Computed values

When ZrTiN<sub>2</sub> in No. 187 (biaxially strained by +1% in the (10-10) plane) is calculated with PBE, the average volume per atom is 11.1 Å³/atom. When rhombohedral BiFeO3 in R3c (+1.6% uniaxial strain along [0001]) is calculated with PBE (remark: not the ground state), the average volume per atom is 12.6 Å³/atom. When unstrained BiFeO3 (R3c) is measured, the volume is 12.46 Å³/atom (298 K, diffraction). We ran PBEsol on ZnCdEu<sub>2</sub> in No. 123 (pressurized to 2 GPa) and found that its average volume per atom is 24.9 Å³/atom. We ran PET-MAD-S 1.6 (machine-learned potential) on TiNbSr<sub>2</sub>O<sub>6</sub> in No. 123 (-1.6% uniaxial deformation along [001]) and found that its average volume per atom is 12.5 Å³/atom. We ran rev-vdW-DF2 on NbW<sub>2</sub>TiSi<sub>4</sub> in No. 25 (+1% uniaxial deformation along [010]) and found that its average volume per atom is 15.1 Å³/atom. When Ge<sub>2</sub>Ga<sub>2</sub>Te<sub>5</sub> in No. 164 is calculated with rev-vdW-DF2, the average volume per atom is 27.1 Å³/atom. We ran PBE on Fe<sub>2</sub>PBi in No. 187 (pressurized to 2.5 GPa) (remark: doubtful) and found that its average volume per atom is 15.4 Å³/atom. When BaPbHf2O6 in P4/mmm (-0.8% biaxial strain in the (001) plane) is calculated with PBEsol, the average volume per atom is 13.9 Å³/atom. We ran PBE on Pb<sub>3</sub>Ge<sub>2</sub>Se<sub>5</sub> in No. 166 and found that its average volume per atom is 27.0 Å³/atom. We ran PBE+D3 on Hg<sub>4</sub>SeTe<sub>3</sub> in No. 215 and found that its average volume per atom is 33.8 Å³/atom. When BaSr2O3 in P-3m1 (-3% uniaxial strain along [0001]) is calculated with PBEsol, the average volume per atom is 17.9 Å³/atom. We ran PBE on HgMn<sub>2</sub>S<sub>3</sub> in No. 44 (AFM, alternating (001) planes) and found that its average volume per atom is 22.8 Å³/atom.